{"formula": "F2 H5 N1", "sg": "Pmna", "xc": "r2SCAN+rVV10", "hole effective mass along [001] [mₑ]": 8.6, "hole eff. mass (a direction) [mₑ]": 9.7, "b-axis hole mass m_h,b [mₑ]": 12}
{"formula": "Ti2Mn2RhIrGa2", "sg": "P-4m2", "xc": "r²SCAN", "number of 3d electrons per titanium atom in filled states": 2.9, "band center ε_3d − E_VBM of occupied Ti states [eV]": -2.31, "number of 3d electrons per manganese atom in filled states": 5.6, "band center ε_3d − E_VBM of occupied Mn states [eV]": -3.03, "number of 4d electrons per rhodium atom in filled states": 8.3, "band center ε_4d − E_VBM of occupied Rh states [eV]": -3.21}
{"formula": "C2 Ga2 Nb3 Zr1", "sg": "P3m1", "xc": "r²SCAN", "absorption cross section per unit volume of a small sphere in water from 400 to 700 nm [μm²/μm³]": 12, "absorption cross section per unit volume of a small sphere in water from 700 to 1350 nm [μm²/μm³]": 5.3}
{"formula": "rock-salt NaBr", "sg": "Fm3̄m", "xc": "r²SCAN", "r²SCAN bandgap excluding SOC [eV]": 5.07, "measured": "band gap 7.1 eV"}
{"formula": "Al1 In1 La4 Zn2", "sg": "R3̄m", "xc": "r²SCAN", "interband contribution to ε_2 at 0.5 eV": 46, "interband contribution to ε_2 at 0.75 eV": 41, "interband contribution to ε_2 at 1 eV": 36, "interband contribution to ε_2 at 1.25 eV": 37, "interband contribution to ε_2 at 1.5 eV": 32, "interband contribution to ε_2 at 2 eV": 24}
{"formula": "Eu1 N7 Si4 Y1", "sg": "P6₃mc", "xc": "r2SCAN+U", "average spin moment per Eu atom including induced moments [μB]": 7}
{"formula": "Ba3 In1 P3", "sg": "Pnma", "xc": "r2SCAN+rVV10", "modulus of elasticity in shear [GPa]": 21.7, "elastic modulus (E) [GPa]": 54.4, "ν": 0.26, "calculated density [g/cm3]": 4.71, "B [GPa]": 36.8, "universal anisotropic index": 0.16}
{"formula": "Ag1 Pt2 Sr5", "sg": "I4/mcm", "xc": "r²SCAN", "mean Bader charge on strontium atoms [e]": 1.19, "mean Bader charge on platinum atoms [e]": -1.95, "mean Bader charge on silver atoms [e]": -2.01}
{"formula": "Ba4UTi3O12", "sg": "I4/mmm", "xc": "r2SCAN+U", "mean Bader charge on barium atoms [e]": 1.58, "mean Bader charge on uranium atoms [e]": 2.74, "mean Bader charge on titanium atoms [e]": 2.27, "mean Bader charge on oxygen atoms [e]": -1.32}
{"formula": "Mg5 Pt1 Zn4", "sg": "P4/mmm", "xc": "r²SCAN", "theoretical E_g [eV]": 0.00}
{"formula": "Ti2VMo2", "sg": "R-3m", "xc": "r²SCAN", "magnetic moment per atom [μB/atom]": 0.12}
{"formula": "Cu1 Pd2 Sr4", "sg": "Cm", "xc": "r²SCAN", "electronic DOS at the Fermi energy [per eV per atom]": 0.40}